Calculated properties

According to r2SCAN, SrCaZnBiAs (space group Cmc2₁) has a volume of 28.4 A^3/atom.
At the r2SCAN level, RbBiS2 (space group C2/c) shows a volume of 33.6 A^3/atom.
At the r2SCAN level, Sr₂PdC₃ (space group P3̄m1) shows a volume of 21.1 A^3/atom.
At the r2SCAN level, PbBO₂F (space group P2₁) shows a volume of 14.5 A^3/atom.
According to r²SCAN+rVV10, AlSbI₅ (space group C2) has a volume of 43.5 A^3/atom.
According to r²SCAN+rVV10, RbLiS (space group P4/nmm) has a volume of 23.1 A^3/atom. Experimentally, it has a volume of 23.67 Å³/atom (diffraction).
According to PBEsol, Ni₂VS₄ (space group I4̄2m) has a volume of 19.2 A^3/atom.
According to r2SCAN, Pt₂CuIn (space group P4/mmm) has a volume of 15.4 A^3/atom.
At the r²SCAN+rVV10 level, antifluorite rubidium selenide shows a volume of 42.3 A^3/atom. Measurements on it find a volume of 42.97 Å³/atom (diffraction).
According to rev-vdW-DF2, BaSn₂As₂ (space group R3̄m) has a volume of 29.8 A^3/atom.
At the r²SCAN+rVV10 level, K₂PtSb₂ (space group Cmcm) shows a volume of 34.1 A^3/atom.
At the LDA level, NaSrBiF₆ (space group P3) shows a volume of 12.9 A^3/atom.
According to r²SCAN+rVV10, Zn₃PoBr₄ (space group P1) has a volume of 29.7 A^3/atom.
According to PBE, TcRuSi2 (space group Fm-3m) has a volume of 12.8 A^3/atom.
According to r²SCAN+rVV10, CsBi₂ClF₆ (space group R3̄m) has a volume of 19.6 A^3/atom.
According to r²SCAN+rVV10, Sr₃In₃N (space group Cmcm) has a volume of 27.0 A^3/atom.
At the r2SCAN level, TiP-type hafnium phosphide (space group P6₃/mmc) shows a volume of 18.0 A^3/atom.
According to r²SCAN+rVV10, VO₂F (vanadium dioxyfluoride) (space group Pna2₁) has a volume of 11.8 A^3/atom.
According to r²SCAN+D4, H₄BIO₄ (space group P2₁) has a volume of 13.3 A^3/atom.
At the r2SCAN level, NbSeS (space group Cm) shows a volume of 21.8 A^3/atom.
According to r2SCAN, Tl₂Ba₂Si₂O₇ (space group R3̄m) has a volume of 20.9 A^3/atom.
According to r²SCAN+rVV10, Cs2TeSe2 (space group Pmmn) has a volume of 38.1 A^3/atom.
At the r2SCAN level, NaLi5Sb2 (space group R-3m) shows a volume of 18.7 A^3/atom.
According to r²SCAN+rVV10, V₂Mo₂O₁₁ (space group C2) has a volume of 13.2 A^3/atom.
According to optB86b-vdW, ReOBr₂ (space group C2/m) has a volume of 21.1 A^3/atom.
According to r²SCAN+rVV10, Nb₄Mo₃Pd (space group Im3̄m) has a volume of 16.5 A^3/atom.
At the r2SCAN level, BaGaH₅ (space group F4̄3m) shows a volume of 12.2 A^3/atom.
At the r²SCAN+D4 level, SiAsCl₂ (space group C2/m) shows a volume of 26.3 A^3/atom.
According to r2SCAN, anti-CdI2-type disilver fluoride has a volume of 14.8 A^3/atom. As measured, it has a volume of 14.56 Å³/atom (diffraction).
At the r²SCAN+rVV10 level, Co₂AsTe₂ (space group P6₃/mmc) shows a volume of 18.9 A^3/atom.
At the r2SCAN level, V₂ZnC (space group P6₃/mmc) shows a volume of 11.8 A^3/atom.
At the r²SCAN+rVV10 level, Hg3Te2I2 (space group C2) (no spin) shows a volume of 35.5 A^3/atom. As measured, Hg3Te2I2 (C2/c) has a volume of 34.77 Å³/atom (diffraction).